Calculated properties

At the HSE06 level, FrPdO<sub>2</sub> in Cmcm shows an E<sub>f</sub> of -0.70 eV atom⁻¹.
According to r2SCAN, ordered AlP<sub>0.8</sub>As<sub>0.2</sub> in I-4m2 (remark: without LO-TO splitting) has a maximum zone-center phonon frequency (no LO-TO splitting) of 480 cm^-1.
According to PBEsol, Sr4PbSe5 in I4/m has a static k value of 21.9.
Experimentally, Al0.2In0.8P (P63mc) has a band gap of 1.8 eV (nanostructure, 300 K, broad cathodoluminescence peak assigned to the shell). At the M05-2X level, In4AlP5 in Imm2 shows a computed band gap E<sub>g</sub> of 3.71 eV.
At the DSH level, Al4As3Sb in Pmm2 (at 4.5 GPa) shows a computed min. direct gap of 1.483 eV.
At the PET-OMat-S (machine-learned potential) level, Cu<sub>2</sub>CdSiSe<sub>4</sub> in Pmn2<sub>1</sub> ([100]–[001] shear strain: +6.75%) (remark: without LO-TO splitting) shows a maximum zone-center phonon frequency (no LO-TO splitting) of 394 cm^-1.
According to PBEsol+DMFT, HfZr<sub>2</sub>MoN<sub>4</sub> in P-6m2 has a long-time d-shell moment in the paramagnet (maximum over sites) of 0.169 μ_B, an instantaneous d-shell moment (maximum over sites) of 1.683 μ_B and a quasiparticle mass enhancement of 1.072.
At the r2SCAN+SOC level, Ag<sub>2</sub>Cu<sub>5</sub>Al in I4/mmm (at the lattice parameters of Ag<sub>2</sub>Zn<sub>5</sub>Al) shows a D(E) averaged from about 0.2 eV below to about 0.2 eV above E<sub>F</sub> of 0.255 states/eV per atom.